Calculated properties

## rhombohedral MnSe (manganese selenide) (R-3m)
DFT (PBEsol) results
largest local magnetic moment (spin contribution): 4.066 Bohr magnetons

## rhombohedral Li2NiMn3O8 (lithium nickel manganese oxide) (R-3m), (0001) in-plane biaxial strain of +0.5%
DFT (PBE) results
remark: not the ground state
largest local magnetic moment (spin contribution): 2.460 Bohr magnetons
ΔE vs. the undeformed cell: 0.456 meV atom⁻¹
average in-plane stress (σxx + σyy)/2 (tensile > 0): 1.417 GPa
expt.: LiNi0.5Mn1.5O4 (P4332): ordered moment = 2.8 μB (for Mn, at 5 K, by neutron diffraction, on a powder)

## monoclinic LiCdCoF6 (lithium cadmium cobalt fluoride) (C2/c)
PBE+U results
largest local magnetic moment (spin contribution): 3.270 Bohr magnetons

## hexagonal Cs3Mg2NiF9 (cesium magnesium nickel fluoride) (P63/mmc)
r2SCAN meta-GGA results
largest local magnetic moment (spin contribution): 1.790 Bohr magnetons

## La4Os4Fe2O19 (I222)
PBE+U results
largest local magnetic moment (spin contribution): 4.210 Bohr magnetons

## tetragonal CaMnF4 (calcium manganese fluoride) (I4/mcm)
DFT (PBEsol) results
largest local magnetic moment (spin contribution): 4.553 Bohr magnetons

## orthorhombic BiCrNi2O6 (bismuth chromium nickel oxide) (Ama2)
PBE+U results
largest local magnetic moment (spin contribution): 1.770 Bohr magnetons

## SrCa3V2O9 (P-3m1)
r2SCAN meta-GGA results
largest local magnetic moment (spin contribution): 0.000 Bohr magnetons